Cd2Sn2BiSb3 (C2) was studied in DFT (PBEsol), where its formation energy equals 0.0 eV per atom.

Ag2 Ir4 Ni1 (Cm, monoclinic) was studied in r2SCAN meta-GGA, where its formation energy equals 0.4 eV per atom.

Ca2 Mg4 Zn1 (R-3m, rhombohedral) was studied in DFT-LDA, where its formation energy equals -0.1 eV per atom.

C4 Mo1 Ti4 (I4/m, tetragonal) was studied in DFT (PBEsol), where its formation energy equals -0.8 eV per atom.

MoReS2Te2 (Cm) was studied in vdW-DF-cx (remark: doubtful: it includes the strain energy of another functional's geometry), where its formation energy equals -0.5 eV per atom.

Al2 C2 Mn1 Mo3 (P3m1, trigonal) was studied in r2SCAN meta-GGA, where its formation energy equals -0.2 eV per atom.

A 2D sheet of S2 Sn1 Te2 Zr1 (Pm, monoclinic) (1-layer) was studied in MACE-MPA-0 (machine-learned potential) (remark: doubtful: it includes the strain energy of another functional's geometry), where its formation energy equals -0.7 eV per atom.

Within r2SCAN meta-GGA, Hf1 S6 Zr3 (C2/m, monoclinic) is found to have a formation energy of -1.9 eV per atom.

Ir2 Rh1 V1 Y2 (C2/m, monoclinic) was studied in LAK (remark: doubtful: it includes the strain energy of another functional's geometry), where its formation energy equals -0.9 eV per atom.

Ac1 Bi2 Li2 Rb1 (P-3m1, trigonal) was studied in DFT (PBEsol), where its formation energy equals -0.7 eV per atom.

Within r2SCAN meta-GGA, Hg3 Pb1 Te4 (Pm-3m, cubic) is found to have a formation energy of -0.1 eV per atom.

Within PET-MAD-S 1.6 (machine-learned potential), a 2D sheet of Hf1 Nb1 S2 Te2 (P2/m, monoclinic) (1-layer) (remark: doubtful: it includes the strain energy of another functional's geometry) is found to have a formation energy of -1.1 eV per atom.

BaMoO4 (barium molybdate) (P21/m, monoclinic) was studied in r2SCAN meta-GGA, where its formation energy equals -2.7 eV per atom. As measured, BaMoO4 (scheelite, tetragonal, I41/a) has a formation enthalpy of -1550 kJ/mol (powder, 298.15 K, solution calorimetry).

Within r2SCAN+SOC, As1 Bi2 La4 N2 (C2/m, monoclinic) (remark: doubtful: it includes the strain energy of another functional's geometry) is found to have a formation energy of -1.4 eV per atom.

Within DFT (PBEsol), In2 Pd1 (Fm-3m, cubic) is found to have a formation energy of -0.4 eV per atom.

A sheet of TaMo2Se6 (Cm) (1 layer) was studied in r2SCAN+D3(BJ), where its formation energy equals -0.7 eV per atom.

Ir5 Ta1 (Cmmm, orthorhombic) was studied in HSE06 hybrid DFT (remark: doubtful: it includes the strain energy of another functional's geometry), where its formation energy equals -0.5 eV per atom.

Within r2SCAN meta-GGA, Cs4 H1 I1 Te1 (I4mm, tetragonal) is found to have a formation energy of -1.2 eV per atom.

Mo1 Nb2 Se6 (C2/m, monoclinic) was studied in HSE06+D3(BJ) (remark: doubtful: it includes the strain energy of another functional's geometry), where its formation energy equals -0.8 eV per atom.

Within r2SCAN meta-GGA, Cu6 Ni1 Pt5 (Immm, orthorhombic) (remark: doubtful: it includes the strain energy of another functional's geometry) is found to have a formation energy of -0.1 eV per atom.

Hf3 Se6 Te2 Zr1 (Cm, monoclinic) was studied in r2SCAN meta-GGA (remark: doubtful: it includes the strain energy of another functional's geometry), where its formation energy equals -1.4 eV per atom.

Within r2SCAN+SOC, Zr3HfTi2Pd6 (Cmmm) is found to have a formation energy of -0.6 eV per atom.

CrN (chromium nitride) (P63/mmc, hexagonal) was studied in PET-OMat-S (machine-learned potential), where its formation energy equals -0.6 eV per atom. In experiments on CrN (Fm-3m), the formation enthalpy is -29.8 kcal/mol (298 K).

Cu6BiPS8 (F-43m) was studied in r2SCAN meta-GGA, where its formation energy equals -0.3 eV per atom.

Fe2 Np1 Si2 (I4/mmm, tetragonal) was studied in r2SCAN meta-GGA (remark: doubtful: it relaxed to a cell whose proportions differ from the given one's by over 8%), where its formation energy equals -0.4 eV per atom.

Within TM, O1 Pb4 Sb2 (I4mm, tetragonal) is found to have a formation energy of -0.3 eV per atom.

Within vdW-DF-cx, Cu1 Hf2 N4 Y1 (Cmcm, orthorhombic) (remark: doubtful: it includes the strain energy of another functional's geometry) is found to have a formation energy of -1.7 eV per atom.

Ag5 Zr1 (C2/m, monoclinic) was studied in r2SCAN+SOC (remark: doubtful: it includes the strain energy of another functional's geometry), where its formation energy equals 0.0 eV per atom.

Within HSE06 hybrid DFT, tetragonal YNbO4 (I41/a) is found to have a formation energy of -3.3 eV per atom.

YIr2O6 (P-31m) was studied in MS-B86bl (remark: not the ground state; doubtful: it includes the strain energy of another functional's geometry), where its formation energy equals -1.3 eV per atom.

W1 Zn3 Zr4 (P4/mmm, tetragonal) was studied in HSE06 hybrid DFT (remark: doubtful: it includes the strain energy of another functional's geometry), where its formation energy equals -0.2 eV per atom.

CaZnSO (Pmm2) was studied in MACE-MPA-0 (machine-learned potential), where its formation energy equals -1.6 eV per atom.